How well do first-principles methods describe Li3PO4 (Pnma)?

Density: calculated: r2SCAN meta-GGA 2.46 g/cm³; DFT (PBE) 2.378 g/cm³; DFT (PBEsol) 2.445 g/cm³ | expt.: 2.45 g/cm³ (orthorhombic (S1_2))
Volume: calculated: r2SCAN meta-GGA 9.75 Å³/atom; DFT (PBEsol) 9.828 Å³/atom; r²SCAN+D3(BJ)-ATM 9.615 Å³/atom; PET-OMAD-S (machine-learned potential) 9.84 Å³/atom; MACE-MPA-0 (machine-learned potential) 10.33 Å³/atom; PET-OMat-S+D3(BJ) (machine-learned potential) 9.655 Å³/atom; DFT (PBE) 10.11 Å³/atom; MACE-MPA-0+D3(BJ) (machine-learned potential) 9.894 Å³/atom; DFT-LDA 9.457 Å³/atom | expt.: 9.85 Å³/atom (diffraction); 9.83 Å³/atom (diffraction); 9.89 Å³/atom (diffraction)
Highest zone-center phonon (calculated without LO-TO splitting): calculated: DFT (PBEsol) 1123 cm⁻¹; PET-OMAD-S (machine-learned potential) 1113 cm⁻¹; r2SCAN meta-GGA 1150 cm⁻¹ | expt.: 1153 cm⁻¹ (powder, infrared absorption)
Band gap: calculated: vdW-DF 6.30 eV; AM05 6.11 eV; PBE+D3(BJ) 5.86 eV; DFT (PBEsol) 5.84 eV; HSE06+D3(BJ) 7.89 eV; DFT (PBE) 5.83 eV; DFT-LDA 5.91 eV; r2SCAN meta-GGA 6.70 eV; HSE06 hybrid DFT 7.87 eV; HSE06@PBE 7.58 eV; PBEsol+D3 5.83 eV; mBJ 8.57 eV; r²SCAN+D3(BJ)-ATM 6.79 eV; evGW0 10.16 eV | expt.: 8.0 eV (γ, single crystal); 8.16 eV (optical gap, single crystal, 293 K, optical absorption edge at K = 100 cm-1); 8.37 eV (optical gap, single crystal, 78 K, optical absorption edge at K = 100 cm-1)